[MACE-MPA-0 (machine-learned potential)] LaLuTaNbO₈ in #3, +1% biaxial strain in the (010) plane: cell volume per atom = 13.3 Å^3/atom
[rVV10] MoO₃-II in #11, -0.8% uniaxial strain along [010]: cell volume per atom = 12.9 Å^3/atom; vs expt.: unstrained MoO3 (Pnma): volume = 12.68 Å³/atom (diffraction)
[GGA-PBE] Au2PbS3 in Cc, -0.5% uniaxial strain along [010]: cell volume per atom = 35.0 Å^3/atom
[PET-MAD-S 1.6 (machine-learned potential)] InGaTeSe in #10, -1.6% uniaxial strain along [001]: cell volume per atom = 25.4 Å^3/atom
[GGA-PBEsol] Sr₂RuNbO₆ (strontium ruthenium niobium oxide) in #87, -1.5% biaxial strain in the (001) plane: cell volume per atom = 12.1 Å^3/atom
[GGA-PBEsol] W₂MoSi₆ (tungsten molybdenum silicide) in #12, -0.75% biaxial strain in the (001) plane: cell volume per atom = 13.2 Å^3/atom
[GGA-PBEsol] ZrTa₃C₄ (zirconium tantalum carbide) in #12, -0.5% biaxial strain in the (001) plane: cell volume per atom = 11.3 Å^3/atom
[PET-MAD-S 1.6 (machine-learned potential)] K₂ClBr in #99: cell volume per atom = 29.2 Å^3/atom
[MACE-MPA-0 (machine-learned potential)] InN in F-43m: cell volume per atom = 16.2 Å^3/atom; vs expt.: InN (P63mc): volume = 15.39 Å³/atom (diffraction)
[PET-OMat-S (machine-learned potential)] TiMoN₂ (titanium molybdenum nitride) in #164: cell volume per atom = 9.9 Å^3/atom
[PET-OMat-S (machine-learned potential)] rock-salt YSe in Fm-3m: cell volume per atom = 24.0 Å^3/atom; vs expt.: volume = 23.19 Å³/atom (diffraction)
[CHGNet 0.3.0 (machine-learned potential)] hexagonal Li₃P, +2% biaxial strain in the (0001) plane: cell volume per atom = 15.3 Å^3/atom; vs expt.: unstrained Li3P (P63/mmc): volume = 14.63 Å³/atom (167 K, diffraction)
[vdW-DF] NiWO₄ (nickel tungsten oxide) in #13, spins ferromagnetic: cell volume per atom = 11.3 Å^3/atom; vs expt.: NiWO4 (P2/c): volume = 10.65 Å³/atom (diffraction)
[GGA-PBE] K₂Na₂GeSe₄ in #70: cell volume per atom = 31.7 Å^3/atom
[PET-OMat-S (machine-learned potential)] Hg₃Se₂Te in #156: cell volume per atom = 32.9 Å^3/atom
[PET-OMAD-S+D3(BJ) (machine-learned potential)] SnSi7C8 in R3m, -1% uniaxial strain along [0001]: cell volume per atom = 10.7 Å^3/atom